crystal	space group	functional	average volume per atom [A^3/atom]	expt.
Ga4AlN5	Imm2	DFT-PBEsol	11.2	-
K2Pb3C3O9F2	P63/mmc	MACE-MPA-0+D3(BJ) (machine-learned potential)	15.4	volume 14.87 Å³/atom (293 K, diffraction)
ScSi2NbTe8	Cm	PET-OMAD-S (machine-learned potential)	27.0	-
HfZr4Se10	R-3m	DFT-PBEsol	21.2	-
Pt3CoGe2Si2	Pm	PET-OMat-S (machine-learned potential)	15.1	-
CoWP	Pnma	MACE-MPA-0 (machine-learned potential)	12.0	-
zircon-type LuVO4	I41/amd	DFT-PBEsol	12.6	volume 12.80 Å³/atom (298 K, diffraction)
ReWMoO9	P2/m	MACE-MPA-0 (machine-learned potential)	15.5	-
Mo3Al	Immm	DFT-PBEsol	15.1	-
YScInN3	I4mm	PET-MAD-S 1.6 (machine-learned potential)	13.0	-
Ba3SiO5	I4/mcm	DFT-PBEsol	16.2	volume 16.62 Å³/atom (diffraction)
ScZn3	P63/mmc	PET-MAD-S 1.6 (machine-learned potential)	16.1	-